W<sub>2</sub>Al [P-3m1, #164] (no spin) was studied in GGA-PBE, where its V/N equals 16 Å³/atom.
Within r²SCAN, YFeNi4 [P-6m2] is found to have a V/N of 14 Å³/atom.
Within GGA-PBE, SrBiO<sub>2</sub>Br [I4mm, #107] is found to have a V/N of 22 Å³/atom. When SrBiO2Br (Cmcm) is measured, the volume is 20.88 Å³/atom (diffraction).
WRe2Al [Fm-3m] was studied in r²SCAN, where its V/N equals 15 Å³/atom.
Within r²SCAN, LaAgBi<sub>2</sub> [P4/nmm, #129] is found to have a V/N of 29 Å³/atom.
Within GGA-PBE, OsIr [Pmma, #51] is found to have a V/N of 14 Å³/atom.
FeCoP [P-62m, #189] was studied in r²SCAN, where its V/N equals 11 Å³/atom.
Within r²SCAN, Ag<sub>5</sub>Pb<sub>2</sub>O<sub>6</sub> [C2/m, #12] is found to have a V/N of 17 Å³/atom. Measurements on Ag5Pb2O6 (P-31m) find a volume of 15.13 Å³/atom (diffraction).
Within GGA-PBE, Li<sub>3</sub>TaS<sub>4</sub> [P-43m, #215] is found to have a V/N of 28 Å³/atom.
Within r²SCAN+U, ordered Cs<sub>0.5</sub>Rb<sub>0.5</sub>CrF<sub>3</sub> [I422, #97] is found to have a V/N of 16 Å³/atom.
CsZrCl<sub>3</sub> [P-6m2, #187] was studied in r²SCAN, where its V/N equals 30 Å³/atom.
Li2SrSiO4 [P3121] was studied in r²SCAN, where its V/N equals 11 Å³/atom.
CoSnF<sub>6</sub> [R-3, #148] was studied in r²SCAN, where its V/N equals 13 Å³/atom. Measurements on CoSnF6 (R-3) find a volume of 13.65 Å³/atom (diffraction).
Within r²SCAN, Pb<sub>2</sub>AlTaO<sub>6</sub> [Fm-3m, #225] is found to have a V/N of 12 Å³/atom.
Within r²SCAN, NbFeH3 [Cmcm] is found to have a V/N of 7 Å³/atom.
Within r²SCAN+rVV10, AgZr<sub>3</sub>Se<sub>6</sub> [P31m, #157] (no spin) is found to have a V/N of 26 Å³/atom.